Calculated properties

When CdO (Fm-3m) is measured, the mean surface energy is 0.5 J/m² (rough surface enthalpy from heat of dissolution of powder, heat of solution calorimetry). With DFT-r2SCAN, we obtain for the (10-10) facet of wurtzite cadmium oxide (15.5 Å thick) (remark: doubtful: it includes the strain energy of another functional's geometry) a surface energy per unit area of 0.97 J m-2. Calculations on SiGe7 (P-43m) with Tersoff (force field) yield a G$_H$ of 57.67 GPa, a Hill-averaged Young's modulus of 138.9 GPa, a ΔE$_{mix}$ vs. Fd-3m Si and Fd-3m Ge of 3.595 meV atom⁻¹, a Voigt-Reuss-Hill Poisson ratio ν$_{VRH}$ of 0.204, a H$_V$ (empirical estimate) of 8.709 GPa and a polycrystalline longitudinal elastic wave velocity v$_l$ of 5.572 km s⁻¹. Experiment gives CuInSe2 (I-42d) a = 5.789, c = 11.612 Å (chalcopyrite, 298 K). Calculations on chalcopyrite copper indium diselenide with DFT-PBE yield a unit-cell edge length a of 5.869 angstrom and a unit-cell parameter c of 11.81 angstrom. Calculations on the (001) facet of triclinic HfNF (P-1, #2) (15.9 Å thick) with DFT-PBE yield an ionization energy of 5.39 eV. Experiment gives bulk PbBr2 (Pnma) an optical gap of 3.97 eV (8 K, polarized reflectance). With DFT-r2SCAN, we obtain for a two-dimensional structure of trigonal lead bromide (P-3m1, #164) (2 ML) a calculated E$_{gap}$ of 3.04 eV. Calculations on selenium-site sulfur (6-fold site) in rhombohedral GeSb$_2$Se$_2$Te$_2$ (R3m, #160) (1/8 substitution) with r²SCAN+rVV10 (remark: doubtful) yield a unit-cell parameter c of 40.47 angstrom. With DFT-PBEsol, we obtain for a neutral H interstitial in 4H-Ge (P63/mmc) (72-atom cell) a largest displacement of a host atom of 0.446 angstrom. With DFT-r2SCAN, we obtain for ScAu2 (I4/mmm) a near-Fermi-level density of states (DOS, window half-width ≈ 0.2 eV) of 0.332 states/eV per atom and a mean magnitude of the group velocity on the Fermi surface of 6.111 10⁵ m/s. Calculations on tetragonal GeSiO$_4$ (I4$_1$md, #109) with DFT (LDA) (remark: doubtful: it includes the strain energy of another functional's geometry) yield a formation enthalpy of -2.60 eV per atom. With DFT-PBEsol, we obtain for the (11-20) facet of trigonal Al$_3$NP$_2$ (P3m1, #156) (7.2 Å thick) an EA of 4.04 eV. With PBE+D3(BJ), we obtain for a neutral Te-on-Se antisite (site 2 of 3) in WMoSe3Te (P3m1) (24-atom cell) a calculated widest band gap in the vicinity of the Fermi level of 0.543 eV and a calculated ε(lowest unoccupied) − ε(highest occupied) of 0.543 eV. Calculations on trigonal In$_3$GaAs$_4$ (P3m1, #156) with DFT-r2SCAN yield an average volume per atom of 27.1 Å³/atom. Calculations on a neutral native boron interstitial in rhombohedral Rh$_5$PtB$_6$ (R32, #155) (relative to the pure elements, supercell of 24 atoms) with DFT-PBEsol (remark: doubtful) yield an energy of formation of 2.82 eV. Calculations on neutral antisite rhodium on the germanium sublattice in orthorhombic rhodium germanide (Pnma, #62) (32-atom supercell, Ge-rich conditions) with DFT-PBEsol yield an energy of formation of 4.23 eV. With DFT-r2SCAN, we obtain for rhombohedral Sc$_5$N$_4$P (R-3m, #166) a near-Fermi-level density of states (DOS, window half-width ≈ 0.4 eV) of 0.144 states/eV per atom. With PET-OMAD-S (machine-learned potential), we obtain for the (001) facet of orthorhombic Au$_4$Ag (Immm, #71) (14.7 Å thick) a surface energy per unit area of 1.16 J m-2. Calculations on hexagonal TaVNb$_4$N$_6$ (P-62m, #189) with PET-MAD-S 1.6 (machine-learned potential) yield an incompressibility of 269 GPa. Measurements on HfAl (Cmcm) find a formation enthalpy of -79.79 kJ/mol, or -0.4135 eV/atom (direct synthesis calorimetry). Calculations on hexagonal HfAl (P-6m2, #187) with DFT-PBEsol (remark: doubtful: it includes the strain energy of another functional's geometry) yield a formation enthalpy of -0.25 eV per atom. Calculations on a two-dimensional structure of monoclinic Hf$_3$S$_4$Se$_2$ (C2/m, #12) (1 ML) with rev-vdW-DF2 (remark: doubtful: it includes the strain energy of another functional's geometry) yield a formation enthalpy of -1.58 eV per atom. With DFT-PBEsol, we obtain for the (110) facet of tetragonal strontium diazenide (I4/mmm, #139) (13.6 Å thick) a near-Fermi-level density of states (DOS, window half-width ≈ 0.2 eV) of 0.557 states/eV per atom. With DFT-PBEsol, we obtain for Ga substituting for Cd (site 3 of 3) in Cd3HgZnTe5 (Cm) (1 in 9) a unit-cell edge length a of 15.10 angstrom, a b of 4.507 angstrom, a unit-cell parameter c of 11.09 angstrom, a mean dopant-site bond length (CN = 4) of 2.704 angstrom and a lattice volume change on a per-atom basis of -0.049 %. Calculations on rhombohedral YScIn$_2$N$_4$ (R-3m, #166) with MACE-MPA-0 (machine-learned potential) yield an elastic tensor component C$_{44}$ of 64.97 GPa, a Voigt-Reuss-Hill Poisson ratio ν$_{VRH}$ of 0.265, a polycrystalline longitudinal elastic wave velocity v$_l$ of 5.953 km s⁻¹, an aggregate shear-wave velocity V$_S$ of 3.366 km s⁻¹ and a Debye temperature from elastic wave velocities of 473.3 K. With DFT-PBE, we obtain for a two-dimensional structure of HAlS$_2$ an EA of 3.42 eV. With DFT-PBEsol, we obtain for the (010) facet of orthorhombic HfZrTiN$_3$ (Imm2, #44) (4.4 Å thick) a WF of 2.65 eV.